LaBiAl2O6 in I-42m by r2SCAN → volume 11 A^3/atom
B11 CuTi by PBEsol → volume 14 A^3/atom [measured: volume 14.22 Å³/atom (diffraction)]